First-principles data

YAu2Ga2 (space group P4/nmm, No. 129), (100) surface, 8.5 Å film | HISS (remark: doubtful: the cells may differ in a second way, such as a distortion that only some of them made, so their differences needn't come from the stated change) | electron work function 4.0 eV
IrNi3CuAl5 (space group P4mm), (110) surface, 6.2 Å film | HISS (remark: doubtful: it includes the strain energy of another functional's geometry) | surface energy 1.8 J/m^2
WP2 (space group C2/m) | PBEsol | formation enthalpy -0.5 eV atom⁻¹
PtIn4 (space group P4/nbm), (101) surface, 6.4 Å film | WC (remark: doubtful: it includes the strain energy of another functional's geometry) | surface energy 0.8 J/m^2
ZnSe (space group P4_2/mnm, No. 136), (110) surface, 12.1 Å film | PET-OMat-S+D3(BJ) (machine-learned potential) (remark: doubtful: the cell's symmetry or starting geometry may have kept it from a lower structure) | surface energy 1.3 J/m^2 [lab value: ZnSe (F-43m): surface energy = 0.6 J/m² ((110) face, fracture energy, fracture experiments)]
NiTi (space group I4/mmm) | SevenNet-l3i5 (machine-learned potential) | mean atomic volume 14 Å³/atom [lab value: NiTi (P21/m): volume = 13.68 Å³/atom (diffraction)]
Al2VO5 (space group Cmcm, No. 63) | PBEsol (remark: without LO-TO splitting) | highest optical phonon frequency at Γ 862 cm^-1
YbIr, (110) film, about 12 Å thick | HSE06 | electron work function 3.4 eV
Lu6RuO12 (space group R-3, No. 148), neutral F interstitial (F_i), 38-atom cell, from the pure elements | PBEsol (remark: doubtful: a reported test of magnetic order or of stability may not show what is said of it) | ΔE_f -1.2 eV
Cu2SiTe4 (space group P-42m, No. 111), substitutional Al impurity at the Cu site (Al_Cu), 1 in 8 | PBEsol | N(E) within ~0.4 eV of E_F 0.562 states/eV per atom
corundum-type In2O3 (space group R-3c), P substituting for In, 1 in 16 | vdW-DF3-opt2 (remark: doubtful: it includes the strain energy of another functional's geometry) | energy of substitution 1.7 eV
WMoSTe3 (space group Cm, No. 8), substitutional Sb impurity at the Te site (Sb_Te) (site 1 of 3), 1 in 12 | r2SCAN+rVV10 (remark: doubtful: the moment doesn't fit the electron count, so bands are partly filled on this k-mesh) | total spin moment per cell 0.578 μB | largest local spin magnetic moment μ_spin 0.107 μB
La6Te3SeS2 (space group C2/m, No. 12), (010) surface, 6.4 Å film | r2SCAN | average distance from each atom to its closest neighbor 2.993 angstrom | extent of the slab's atomic coordinates along the surface normal 4.849 angstrom | smallest interatomic separation 2.893 angstrom
Sn3PtS4Se4 (space group Pm), neutral Sn vacancy (next to 2 S and 4 Se), 24-atom cell | r2SCAN+D3(BJ) | avg. 1NN radial relaxation around the defect (+ outward, − inward) -0.323 angstrom | largest displacement magnitude among host-lattice atoms 1.042 angstrom
Pd8Te, (110) film, about 12 Å thick, with Ni for the outermost Pd | r2SCAN | net magnetic moment μ 0.2 μB/atom
Co3Ni (space group R-3m) | PBEsol | longitudinal sound speed in the polycrystalline material 6.549 km/s | polycrystalline transverse sound velocity 3.597 km/s | Debye temperature (elastic) 547.0 K